r2SCAN run on LiIrAl2 in Fm-3m finished: N(E) within ~0.2 eV of EF = 0.372 states/eV per atom, mean carrier speed at the Fermi energy = 8.157 10⁵ m/s
TPSS run on α-NiS in P63/mmc finished: N(E) within ~0.2 eV of EF = 0.648 states/eV per atom, mean carrier speed at the Fermi energy = 3.364 10⁵ m/s
r2SCAN run on Li3Ga2 in R-3m finished: N(E) within ~0.2 eV of EF = 0.175 states/eV per atom
PBEsol run on PbS in P42/mmc finished: N(E) within ~0.2 eV of EF = 0.635 states/eV per atom, mean carrier speed at the Fermi energy = 3.700 10⁵ m/s
PBE run on L12 ZrIr3 in Pm-3m finished: N(E) within ~0.2 eV of EF = 0.710 states/eV per atom, mean carrier speed at the Fermi energy = 4.990 10⁵ m/s
PBE run on epsilon-TiH2 in I4/mmm finished: N(E) within ~0.2 eV of EF = 0.379 states/eV per atom
revTPSS run on Heusler ScPd2Sn finished: N(E) within ~0.2 eV of EF = 0.466 states/eV per atom, mean carrier speed at the Fermi energy = 5.055 10⁵ m/s
PBE run on V in Im-3m, +1% biaxial strain in the (001) plane, other dimensions held finished: N(E) within ~0.2 eV of EF = 1.838 states/eV per atom, mean carrier speed at the Fermi energy = 3.807 10⁵ m/s, Drude plasma energy ħω_p averaged over directions = 7.897 eV, ab-plane unscreened plasma frequency = 7.874 eV, c-axis Drude plasma frequency = 7.943 eV, product of resistivity and electron mean free path, averaged over directions = 3.569 10⁻¹⁶ Ω m² [experiment: unstrained V (Im-3m): plasma energy = 5.2 eV, plasma energy = 4.9 eV (295 K, Drude fit), plasma energy = 4.92 eV (from infrared Drude fit, optical)]
LDA run on bcc K, -1% uniaxial strain along [110] finished: N(E) within ~0.2 eV of EF = 0.662 states/eV per atom, mean carrier speed at the Fermi energy = 8.675 10⁵ m/s, Drude plasma energy ħω_p averaged over directions = 4.700 eV, product of resistivity and electron mean free path, averaged over directions = 19.16 10⁻¹⁶ Ω m², ΔE vs. the undeformed cell = 0.055 meV per atom, stress along the uniaxial loading direction (positive for tension) = -0.054 GPa [experiment: unstrained K (bcc, Im-3m): plasma energy = 3.72 eV (optical)]
PBE run on LiIn in Pm-3m finished: N(E) within ~0.2 eV of EF = 0.312 states/eV per atom, Drude plasma energy ħω_p averaged over directions = 7.956 eV, product of resistivity and electron mean free path, averaged over directions = 9.790 10⁻¹⁶ Ω m²
r2SCAN run on AlB2-type TaB2 in P6/mmm finished: N(E) within ~0.2 eV of EF = 0.322 states/eV per atom, mean carrier speed at the Fermi energy = 8.976 10⁵ m/s
PBE run on L12 MgAg3, -0.8% biaxial strain in the (001) plane finished: N(E) within ~0.2 eV of EF = 0.284 states/eV per atom, mean carrier speed at the Fermi energy = 12.55 10⁵ m/s, ⟨σ∥⟩ (tension positive) = -0.559 GPa